DFT results

Crystal & Space group & Case & Theory & Remark & Result & experiment \\
\hline
AsGa$_{3}$N$_{2}$Sb$_{2}$ & Cm, monoclinic & - & GGA-PBEsol & - & D(E) averaged from about 0.2 eV below to about 0.2 eV above E$_{F}$ 0.209 states/eV per atom & - \\
MnRuO$_{3}$ & R3c, rhombohedral & - & PW91 & - & D(E) averaged from about 0.2 eV below to about 0.2 eV above E$_{F}$ 0.408 states/eV per atom; DOS spin polarization near E$_{F}$ 92.24 %; highest spin magnetic moment among all atomic sites 3.261 Bohr magnetons & - \\
Ta$_{3}$W$_{2}$C$_{5}$ & C2/m, monoclinic & on the lattice of Ta3Nb2C5 & rev-vdW-DF2 & - & D(E) averaged from about 0.2 eV below to about 0.2 eV above E$_{F}$ 0.374 states/eV per atom & - \\
CdSiSeTe2 & R3m & -3.6% biaxial strain in the (0001) plane & PBE+rVV10L & doubtful: the k-mesh, or the interpolation on it, may be too coarse & D(E) averaged from about 0.2 eV below to about 0.2 eV above E$_{F}$ 0.436 states/eV per atom & - \\
Mn2AlAs3 & P-6m2 & - & GGA-PBE & - & D(E) averaged from about 0.2 eV below to about 0.2 eV above E$_{F}$ 0.649 states/eV per atom; DOS spin polarization near E$_{F}$ -6.97 %; highest spin magnetic moment among all atomic sites 2.835 Bohr magnetons & - \\
LaLuTi$_{2}$O$_{6}$ & I$\bar{4}$2m, tetragonal & - & GGA-PBEsol & - & D(E) averaged from about 0.2 eV below to about 0.2 eV above E$_{F}$ 0.567 states/eV per atom & - \\
body-centered cubic K & - & at 3 GPa & GGA-PBE & - & D(E) averaged from about 0.2 eV below to about 0.2 eV above E$_{F}$ 0.679 states/eV per atom; mean Fermi speed 8.014 10⁵ m/s; direction-averaged Drude plasma frequency 4.724 eV; direction-averaged ρλ 17.34 10⁻¹⁶ Ω m² & K (Im-3m) at ambient pressure: plasma energy = 3.9 eV \\
HfMoCN & P3m1, trigonal & - & GGA-PBE & - & D(E) averaged from about 0.2 eV below to about 0.2 eV above E$_{F}$ 0.370 states/eV per atom; mean Fermi speed 3.800 10⁵ m/s & - \\
NiAs-type MoN & - & - & r²SCAN & - & D(E) averaged from about 0.2 eV below to about 0.2 eV above E$_{F}$ 0.453 states/eV per atom; mean Fermi speed 7.156 10⁵ m/s & - \\
face-centered cubic Au & - & - & RPBE & - & D(E) averaged from about 0.2 eV below to about 0.2 eV above E$_{F}$ 0.290 states/eV per atom; mean Fermi speed 13.54 10⁵ m/s; Hill shear modulus 20.74 GPa; E$_{VRH}$ 58.88 GPa; elastic modulus C$_{11}$ 134.8 GPa; elastic modulus C$_{12}$ 114.6 GPa & shear modulus = 27 GPa, Young's modulus = 80 GPa (fcc, 298 K), C11 = 192.9 GPa (fcc, single crystal, 298 K, adiabatic), C12 = 157 GPa (single crystal, 298 K, adiabatic) \\
HgRuP$_{2}$ & R3m, rhombohedral & at 6 GPa & r²SCAN & - & D(E) averaged from about 0.2 eV below to about 0.2 eV above E$_{F}$ 0.702 states/eV per atom; mean Fermi speed 4.198 10⁵ m/s & - \\
Pt$_{4}$Pd$_{2}$GeSi$_{2}$ & Immm, orthorhombic & +3% uniaxial strain along [010], other dimensions held & MS2 & - & D(E) averaged from about 0.2 eV below to about 0.2 eV above E$_{F}$ 0.322 states/eV per atom & - \\
V$_{6}$AlSb & Pm$\bar{3}$, cubic & on the lattice of V6AlAs & LDA & - & D(E) averaged from about 0.2 eV below to about 0.2 eV above E$_{F}$ 1.493 states/eV per atom; highest spin magnetic moment among all atomic sites 0.000 Bohr magnetons & - \\
YCd & Pm$\bar{3}$m, cubic & on the lattice of YZn & r²SCAN & doubtful: the average over energy may be far from the value at the Fermi level itself, and can even change the other way & D(E) averaged from about 0.2 eV below to about 0.2 eV above E$_{F}$ 0.926 states/eV per atom & - \\
HfMoSe5 & I4mm & - & r2SCAN+rVV10 & - & D(E) averaged from about 0.2 eV below to about 0.2 eV above E$_{F}$ 0.596 states/eV per atom & - \\
CoPt & Pm$\bar{3}$m, cubic & - & GGA-PBEsol & - & D(E) averaged from about 0.2 eV below to about 0.2 eV above E$_{F}$ 1.711 states/eV per atom; DOS spin polarization near E$_{F}$ -81.75 %; highest spin magnetic moment among all atomic sites 1.886 Bohr magnetons & CoPt (CuAuI type, P4/mmm): ordered moment = 1.6 μB (for Co, atomically ordered) \\
HfTe$_{2}$ & - & ultrathin sheet & GGA-PBE & doubtful & D(E) averaged from about 0.2 eV below to about 0.2 eV above E$_{F}$ 0.294 states/eV per atom & - \\
Cr2Fe2C & P4/mmm & +2% uniaxial strain along [001] & rev-vdW-DF2 & doubtful: the average over energy may be far from the value at the Fermi level itself, and can even change the other way & D(E) averaged from about 0.2 eV below to about 0.2 eV above E$_{F}$ 0.911 states/eV per atom & - \\
WCo7 & P4/mmm & - & LDA & - & D(E) averaged from about 0.2 eV below to about 0.2 eV above E$_{F}$ 1.142 states/eV per atom; DOS spin polarization near E$_{F}$ -35.31 %; highest spin magnetic moment among all atomic sites 1.715 Bohr magnetons & - \\
rock-salt InP & - & on the lattice of InAs & LDA & - & D(E) averaged from about 0.2 eV below to about 0.2 eV above E$_{F}$ 0.598 states/eV per atom; mean Fermi speed 7.280 10⁵ m/s & - \\
RuCrCN & P6$_{3}$mc, hexagonal & - & revTPSS & - & D(E) averaged from about 0.2 eV below to about 0.2 eV above E$_{F}$ 0.705 states/eV per atom & - \\
simple cubic Si & - & - & GGA-PBE & - & D(E) averaged from about 0.2 eV below to about 0.2 eV above E$_{F}$ 0.433 states/eV per atom; mean Fermi speed 13.25 10⁵ m/s; Hill shear modulus 27.34 GPa; E$_{VRH}$ 75.22 GPa; elastic modulus C$_{11}$ 193.6 GPa; elastic modulus C$_{12}$ 54.16 GPa & Si (Fd-3m): shear modulus = 67 GPa (polycrystal, 298 K); Si (phase not stated): Young's modulus = 166.3 GPa (297 K, constituent phase in melt-infiltrated SiC/SiC composite) \\
PdNi$_{3}$Ge$_{2}$Si$_{2}$ & Pm, monoclinic & +1.5% biaxial strain in the (010) plane, other dimensions held & LDA & - & D(E) averaged from about 0.2 eV below to about 0.2 eV above E$_{F}$ 0.320 states/eV per atom & - \\
Pt$_{4}$TiSi$_{3}$ & Pm, monoclinic & -2.4% biaxial strain in the (010) plane & GGA-PBEsol & - & D(E) averaged from about 0.2 eV below to about 0.2 eV above E$_{F}$ 0.392 states/eV per atom; strain energy 3.720 meV/atom; mean in-plane stress σ$_{∥}$ (positive = tensile) -1.552 GPa & - \\